First-principles data

Ruddlesden–Popper Sr$_{3}$Ti$_{2}$O$_{7}$ by HSE06 → V/N 13 Å³/atom [measured: volume = 12.92 Å³/atom (diffraction)]
LiAg$_{5}$Cd$_{4}$ (space group P$\bar{1}$), (122) face by r2SCAN → γ$_{surf}$ 0.8 J/m²